Calculated properties

Task: estimate the r²SCAN result for Tl2CdIn3F12 in R-3m.
Answer: volume 19.9 Å³ per atom

Q: What does r2SCAN+U give for Ca4Mn4O11 in P21?
A: The volume is 11.2 Å³ per atom.

Q: What does r²SCAN give for monoclinic LiScGa2Cl6 in P21/c?
A: The volume is 23.8 Å³ per atom.

Q: What does r²SCAN give for triclinic Er2(C2O4)(HPO3)2·4H2O in P-1?
A: The volume is 10.1 Å³ per atom.
Experimentally, it has a volume of 10.39 Å³/atom (293 K, diffraction).

Task: estimate the r²SCAN result for cubic ScNbMo4 in F-43m.
Answer: volume 17.5 Å³ per atom

Task: estimate the r2SCAN+U result for trigonal TaNbVO6 in P-31c.
Answer: volume 11.2 Å³ per atom

Q: What does r²SCAN give for ReN2 in P21/c?
A: The volume is 8.9 Å³ per atom.

Q: What does r2SCAN+rVV10 give for tetragonal BiGa2Te4 in I4/m?
A: The volume is 32.5 Å³ per atom.

Task: estimate the r²SCAN result for monoclinic LaFeN3 in P21/m.
Answer: volume 13.1 Å³ per atom

Task: estimate the r2SCAN+rVV10 result for trigonal CsTlPaBr6 in P-31c.
Answer: volume 40.5 Å³ per atom

Task: estimate the r²SCAN result for rhombohedral Tc2O3F3 in R-3.
Answer: volume 13.6 Å³ per atom

Q: What does r2SCAN+rVV10 give for monoclinic Au2PuCl6 in C2/c?
A: The volume is 27.1 Å³ per atom.

Task: estimate the r2SCAN+rVV10 result for tetragonal PrTbO2Br2 in P4mm.
Answer: volume 20.5 Å³ per atom

Task: estimate the r²SCAN result for orthorhombic LuOs2Al10 in Cmcm.
Answer: volume 16.0 Å³ per atom
When it is measured, the volume is 16.17 Å³/atom (293 K, diffraction).

Task: estimate the r²SCAN result for RbBiZnF6 in P-31c.
Answer: volume 19.1 Å³ per atom

Task: estimate the r²SCAN result for tetragonal La2Ni4AlSi3 in P-4m2.
Answer: volume 16.4 Å³ per atom